DFT results

[r²SCAN] D022 Al3V (100) surface, film 7.5 angstroms in thickness: calculated band gap = 0.00 eV
[HSE06] monoclinic GaYI4 (space group C2/m): calculated band gap = 1.90 eV
[HSE06] trigonal Nb10Ge7 (10-10) surface (space group P-31m), film 13.4 angstroms in thickness: calculated band gap = 0.00 eV
[HSE06] monoclinic Mo10Ta (space group C2/m): calculated band gap = 0.00 eV
[HSE06] monoclinic RuSbAs (space group P21/c): calculated band gap = 0.73 eV
[HSE06] Ge2C (space group I-4m2) (remark: doubtful): calculated band gap = 0.48 eV
[PBEsol+DMFT] hexagonal PtRu (space group P-6m2): calculated band gap = 0.00 eV
[HSE06] SnBiSe3 (space group P21/m), (010) surface, 8.1 Å film: calculated band gap = 1.51 eV
[PBEsol] vacancy-ordered double perovskite Cs2TeBr6 (111) surface, film 18.8 angstroms in thickness: calculated band gap = 2.00 eV [experiment: bulk Cs2TeBr6 (Fm-3m): optical gap = 1.9 eV (powder, absorption edge)]
[r2SCAN+D3(BJ)] orthorhombic Na2KP (010) surface (space group Pmmn), film 9.6 angstroms in thickness: calculated band gap = 0.78 eV
[HSE06] orthorhombic Ag2GeTe3 (space group Imm2): calculated band gap = 0.00 eV [experiment: Ag2GeTe3 (phase not stated): band gap = 0.25 eV (existence of the compound disputed)]
[HSE06] tetragonal RuIr2TaSi2 (space group I4mm): calculated band gap = 0.00 eV
[r²SCAN] monoclinic ordered InP0.6Sb0.4 (100) surface (space group C2), film 19.4 angstroms in thickness: calculated band gap = 1.00 eV
[HSE06] monoclinic Ga3Co2La3 (010) surface (space group C2/m), film 8.7 angstroms in thickness: calculated band gap = 0.00 eV
[HSE06] monoclinic Mo2ZrO8 (space group C2/c): calculated band gap = 4.35 eV
[HSE06] monoclinic PdCo4Mn (110) surface (space group P2/m), film 6.6 angstroms in thickness: calculated band gap = 0.00 eV
[PBEsol] cubic GaFeRuHf (space group F-43m): calculated band gap = 0.00 eV
[r²SCAN] ZrTa2WC4, (11-20) film, about 8 Å thick: calculated band gap = 0.00 eV
[HSEsol] hexagonal Ga5PtSc3 (space group P-62m): calculated band gap = 0.00 eV
[HSE06+D3] orthorhombic SnZrS3Se (space group Pmn21), two-dimensional (2D) nanosheet, layer count 5: calculated band gap = 0.71 eV
[HSE06] Rb2AgNiF6 (space group Fm-3m), (110) surface, 8.9 Å film (remark: doubtful): calculated band gap = 0.61 eV
[MS-B86bl] rhombohedral ordered Zr0.5Ti0.5As (space group R3m): calculated band gap = 0.00 eV
[HSE06] hexagonal In3Pt2Ca3 (10-10) surface (space group P-62m), film 12.7 angstroms in thickness: calculated band gap = 0.00 eV
[PBEsol] tetragonal Ru4MoHf5 (101) surface (space group P4/mmm), film 6.3 angstroms in thickness: calculated band gap = 0.00 eV
[HSE06] hexagonal WNiP2 (space group P63/mmc): calculated band gap = 0.00 eV
[PBEsol] trigonal PdIr5 (10-10) surface (space group P-3m1), film 4.7 angstroms in thickness: calculated band gap = 0.00 eV
[SCAN+rVV10] Sc6Te2Se (space group C2/m), (010) surface, 7.6 Å film: calculated band gap = 0.00 eV
[PBEsol] orthorhombic Zr3SiO (100) surface (space group Cmcm), film 7.0 angstroms in thickness: calculated band gap = 0.00 eV
[HSE06] orthorhombic TaYN2 (010) surface (space group Pnma), film 8.0 angstroms in thickness: calculated band gap = 0.00 eV
[HSE06] tetragonal Rh2CeGe2 (space group I4/mmm): calculated band gap = 0.00 eV
[HSE06] tetragonal ZnNa2SiSe4 (100) surface (space group I-4), film 16.6 angstroms in thickness: calculated band gap = 3.22 eV
[HSE06] rhombohedral Al4CoIr2 (0001) surface (space group R-3m), film 13.3 angstroms in thickness: calculated band gap = 0.00 eV